DFT results

Formula & Symmetry & Case & experiment & Method & Remark & Result \\
\hline
In2H2ClF3 & Fmmm & - & - & PET-MAD-S 1.6 (machine-learned potential) & - & average volume per atom 17.9 Å3/atom \\
GeSb2Te4 & - & sheet & - & PBE & - & cell length a 4.258 angstrom; height difference Δz between the highest and lowest atoms 11.12 angstrom \\
low cristobalite (silica) & - & (001) face, 21.1 Å film & bulk SiO2 (quartz, P3121): band gap 9.0 eV (approximate) & AM05 & doubtful & computed energy band gap 0.00 eV \\
orthorhombic platinum silicide & - & under -2% of biaxial strain in the (001) plane & - & PBEsol & - & average DOS within approximately ±0.4 eV of the Fermi level 0.245 states/eV per atom \\
CaAu2Si2 & Fmmm & - & - & r2SCAN & - & average DOS within approximately ±0.4 eV of the Fermi level 0.275 states/eV per atom \\
InGaSSe & Cm & ultrathin sheet, 1 layer & - & PBE+D3(BJ) & - & cleavage energy 0.30 J/m2 \\
ZnCdHg$_{2}$S$_{4}$ & P$\bar{4}$2m & - & - & optB88-vdW & doubtful: the gap is so narrow that the bands may be inverted & reciprocal of the direction-averaged inverse hole effective mass 0.104 mₑ \\
NiIn3 & C2/m & - & - & PBE & - & cell length a 5.900 angstrom; b lattice parameter 3.409 angstrom; cell parameter along the c axis 8.952 angstrom; density 7.627 g cm⁻³; mean nearest-neighbour (NN) spacing 2.795 angstrom; average distance from In to its 3 nearest neighbors 2.847 angstrom \\
TiWC$_{2}$(11$\bar{2}$0) & R$\bar{3}$m & 4.5 Å film & - & LDA & - & WF 4.55 eV \\
indium oxide & C2/m & - & In2O3 (bixbyite): band gap 2.9 eV (direct, dipole-forbidden) & PBE0+D3(BJ) & - & computed energy band gap 2.95 eV \\
Co$_{3}$PdGeSi$_{3}$ & R3 & - & - & PBEsol & - & average DOS within approximately ±0.4 eV of the Fermi level 0.373 states/eV per atom \\
Ba2N & R-3m & - & a = 4.029, c = 22.425 Å (293 K, diffraction) & r2SCAN & - & cell length a 4.011 angstrom; cell parameter along the c axis 22.91 angstrom; density 4.506 g cm⁻³; mean nearest-neighbour (NN) spacing 2.753 angstrom; shortest interatomic distance d$_{min}$ 2.753 angstrom \\
layered lithium cobalt oxide & - & lead-on-cobalt substitution (PbCo), 1 in 7 & - & PBEsol & - & cell length a 2.906 angstrom; cell parameter along the c axis 14.04 angstrom; ⟨d$_{NN}$⟩ (dopant site, 6-fold coordination) 2.165 angstrom; relative variation of the volume per atom 8.445 % \\
MnNiZn2 & P4/mmm & (110) surface, 5.6 Å film & - & PET-OMat-S (machine-learned potential) & - & surface energy per unit area 1.51 J/m2 \\
Fe$_{2}$PtNi$_{3}$(110) & P4/mmm & 7.3 Å film & - & WC & doubtful: it includes the strain energy of another functional's geometry & surface energy per unit area 2.68 J/m2 \\
Mg$_{3}$ZnO$_{4}$ & Pm$\bar{3}$m & neutral hydrogen interstitial (H$_{i}$), 32-atom cell, from the pure elements & - & PBE & - & formation energy E$_{f}$ 3.19 eV \\